Computed values

LaAc2V2N6 in C2/m by DFT-r2SCAN -> atomic volume 14.7 Å³/atom
tetragonal Ta17S2 in I4/mmm by r2SCAN+rVV10 -> atomic volume 17.6 Å³/atom
InAl3N4 in Pmn21 by DFT-r2SCAN -> atomic volume 11.5 Å³/atom
YSGG garnet by DFT-PBEsol -> atomic volume 12.0 Å³/atom
orthorhombic strontium ferrate(VI) in Pnma by DFT-r2SCAN -> atomic volume 13.7 Å³/atom
ScTe in P4/nmm by r2SCAN+rVV10 -> atomic volume 25.1 Å³/atom [experiment: ScTe (P63/mmc): volume = 24.71 Å³/atom (293 K, diffraction)]
KHg2AlTe4 in I-42m by r2SCAN+rVV10 -> atomic volume 33.7 Å³/atom
hexagonal Na2TaNbTe4 in P-6m2 by r2SCAN+rVV10 -> atomic volume 25.0 Å³/atom
Ca3TbAu2As4 in R-3m by DFT-r2SCAN -> atomic volume 23.8 Å³/atom
rhombohedral HfNi3Cu2 in R3m by DFT-r2SCAN -> atomic volume 12.4 Å³/atom
tetragonal BeSiSb2 in I-42d by DFT-HSE06 -> atomic volume 24.3 Å³/atom
rhombohedral NaBa4Lu3H6O6 in R-3c by DFT-r2SCAN -> atomic volume 15.7 Å³/atom